Calculated properties

Task: estimate the DFT-PBEsol result for CdMoN<sub>2</sub> (space group P6<sub>3</sub>mc) (-1.5% uniaxial strain along [0001]).
Answer: volume 12 Å³/atom

Task: estimate the DFT (r2SCAN) result for LaNi<sub>2</sub>AsN (space group Cmcm) (+4.5% shear strain between [001] and [010]).
Answer: spectral reflectance at 589 nm 45.19 %, refractive index at 589 nm 2.406, Im(ñ) at 589 nm 2.441, refractive index at 193 nm 2.076 and Im(ñ) at 193 nm 1.367

Task: estimate the DFT (r2SCAN) result for SnGe<sub>5</sub>Pb<sub>2</sub> (space group Pmm2).
Answer: volume 29 Å³/atom

Q: What does DFT (r2SCAN) give for CdO (space group P63/mmc)?
A: The volume is 13 Å³/atom.
In the lab, CdO (Fm-3m) shows a volume of 12.95 Å³/atom (diffraction).

Task: estimate the DFT (LDA) result for Ag<sub>2</sub>Cu<sub>2</sub>TiS<sub>4</sub> (space group I-42m).
Answer: enthalpy of formation -0.6 eV per atom

Task: estimate the SevenNet-l3i5 (machine-learned potential) result for ErLa<sub>2</sub>O<sub>4</sub>Cl (space group P4/mmm) (remark: not the ground state).
Answer: lowest Γ-point phonon frequency excluding acoustic modes (imaginary reported as negative) -35.85 cm^-1

Q: What does DFT (r2SCAN) give for Be6CdHgTe8 (space group F-43m)?
A: The m<sub>h</sub>* (harmonic average over directions) is 0.287 m_e and the 50th-percentile optical transition energy is 5.175 eV.

Q: What does BEEF-vdW give for IrSi<sub>4</sub>O<sub>10</sub> (space group P4/ncc) (on the lattice of CoSi4O10)?
A: The max. atomic spin moment m<sub>s</sub> is 1.821 Bohr magnetons.

Task: estimate the MACE-MPA-0 (machine-learned potential) result for V<sub>3</sub>Mn<sub>4</sub>Ge (space group R-3m).
Answer: Hill shear modulus 110.2 GPa, E<sub>Hill</sub> 286.4 GPa, elastic stiffness constant C<sub>11</sub> 376.6 GPa, elastic stiffness constant C<sub>12</sub> 166.3 GPa, elastic stiffness constant C<sub>13</sub> 171.7 GPa and elastic stiffness constant C<sub>33</sub> 369.8 GPa

Q: What does PBEsol+DMFT give for CoIn<sub>4</sub>Ni<sub>8</sub> (space group C2/m)?
A: The highest long-lived on-site d-electron moment in the paramagnetic (PM) phase is 1.274 Bohr magnetons, the maximum instantaneous local moment of a d shell is 1.704 Bohr magnetons and the quasiparticle mass renormalization is 2.459.

Q: What does DFT (r2SCAN) give for MoTiCSi (space group R3m) (at 1.5 GPa)?
A: The volume is 13 Å³/atom.

Q: What does r2SCAN0 give for SiH<sub>4</sub> (space group C2/c) (at 8 GPa)?
A: The theoretical band gap E<sub>g</sub> is 5.9 eV.

Q: What does DFT (r2SCAN) give for Ga<sub>2</sub>Al<sub>4</sub>AsBi<sub>5</sub> (space group P3m1) (+2% biaxial strain in the (11-20) plane)?
A: The energy relative to the unstrained structure is 6.824 meV per atom and the mean in-plane stress (negative in compression) is 1.855 GPa.

Q: What does GLLB-SC give for Al<sub>6</sub>Se<sub>5</sub>S (space group P3m1) (+3% biaxial strain in the (0001) plane, other dimensions held)?
A: The m<sub>h</sub>* (harmonic average over directions) is 0.767 m_e.

Q: What does r2SCAN+D3(BJ) give for C10H12Br2CuN4O2 (space group P-1) (at 2 GPa)?
A: The max. atomic spin moment m<sub>s</sub> is 0.555 Bohr magnetons.

Q: What does LDA (VWN) give for FeRhPt (space group I4mm) (remark: not the ground state)?
A: The near-Fermi-level density of states (DOS, window half-width ≈ 0.2 eV) is 1.362 states/eV per atom, the average band velocity magnitude at E<sub>F</sub> is 3.406 10⁵ m/s, the spin polarization near the Fermi level is 25.70 % and the max. atomic spin moment m<sub>s</sub> is 2.478 Bohr magnetons.